Computed values

With PBE, we obtain for Si5C3Ge2 (I-4m2, tetragonal) (P = 6 GPa) a volume per atom of 14 Å3/atom.
In experiments on ZnSe (F-43m), the volume is 22.55 Å³/atom (diffraction). With PBE+D3, we obtain for zinc-blende ZnSe (F-43m, cubic) a volume per atom of 23 Å3/atom.
Experimentally, SiC (α, P63mc) has an electron mass of 0.6 m_e (averaged effective mass). With GFN1-xTB (tight binding), we obtain for 27R-SiC an electron effective mass m* of 0.57 mₑ.
Experiment gives unstrained FeCl2 (hexagonal, R-3m) an ordered moment of 4.4 μB (for Fe, neutron diffraction). Calculations on 1T-FeCl2 (P-3m1) (-1% biaxial strain in the (0001) plane) with rev-vdW-DF2 yield a N(E) within ~0.2 eV of EF of 0.768 states/eV per atom, a ⟨vF⟩ of 1.556 10⁵ m/s, a spin polarisation of the electronic states near the Fermi level of -100 %, a highest spin magnetic moment among all atomic sites of 3.492 μ_B, a ΔE vs. the undeformed cell of 1.329 meV atom⁻¹ and an average in-plane stress (tensile positive) of -0.926 GPa.
Calculations on TiSiC2 (R3m, rhombohedral) (+1% biaxial strain parallel to (0001)) with optB88-vdW yield a hole effective mass (harmonic mean over directions) of 1.395 mₑ, a ΔE vs. the undeformed cell of 2.792 meV atom⁻¹ and an average in-plane stress (tensile positive) of 3.642 GPa.
Calculations on Li4WO4 (I4/mmm, tetragonal) with MACE-MPA-0 (machine-learned potential) (remark: without LO-TO splitting) yield a highest phonon wavenumber at q = 0 (without LO–TO splitting) of 722 cm-1.
Measurements on TlBi2 (P6/mmm) find a Debye temperature of 104 K (hexagonal AlB2-type, ceramic, calorimetric, relaxation calorimetry). With PET-OMAD-S (machine-learned potential), we obtain for TlBi2 (P6/mmm) a C44 of 7.81 GPa, a Poisson's ratio (Hill) of 0.396, a polycrystalline longitudinal sound velocity of 2.263 km s⁻¹, a polycrystalline shear wave velocity of 0.938 km s⁻¹ and a θD from elastic constants of 101.2 K.
When HfO2 (phase not stated) is measured, the smallest direct gap is 5.9 eV. Calculations on cubic HfO2 (Fm-3m) with HSE06 yield a calculated minimum vertical band gap of 5.392 eV.
Calculations on DyY (Pm-3m, cubic) with LDA (remark: not the ground state) yield a density of 7.146 g/cc, an average nearest-neighbor distance ⟨dNN⟩ of 3.360 Å, an a of 3.880 Å and a minimum nearest-neighbour distance for Y of 3.360 Å.
Calculations on ScAlO3 (C2/m, monoclinic) with MACE-MPA-0 (machine-learned potential) (remark: without LO-TO splitting) yield a highest phonon wavenumber at q = 0 (without LO–TO splitting) of 742 cm-1.
With r²SCAN, we obtain for Si2N2O (Cmc21) (-1% biaxial strain in the (100) plane) a ΔE vs. the undeformed cell of 2.380 meV atom⁻¹ and an average in-plane stress (tensile positive) of -2.977 GPa.
Calculations on Sc2InHf2N5 (R-3m) (+1% uniaxial strain along [11-20]) with MACE-MPA-0 (machine-learned potential) yield a ΔE vs. the undeformed cell of 1.235 meV atom⁻¹ and a σ_uniaxial (tensile > 0) of 2.902 GPa.
Calculations on alpha-Bi2O3 (P21/c, monoclinic) with PBEsol yield a hole effective mass (harmonic mean over directions) of 1.258 mₑ.
Calculations on BaIn4Sn3 (P4/mmm, tetragonal) with PBEsol yield a N(E) within ~0.2 eV of EF of 0.564 states/eV per atom.
When In2O3 (bixbyite, Ia-3) is measured, the band gap is 2.9 eV (direct). With PBE0@PBE, we obtain for Rh2O3(II)-type In2O3 a calculated VBM–CBM gap of 3.1 eV.
With PBE, we obtain for Ga2NP (P3m1) an a of 3.552 Å, a lattice parameter c of 5.899 Å, a density of 4.751 g/cc and an average nearest-neighbor distance ⟨dNN⟩ of 2.089 Å.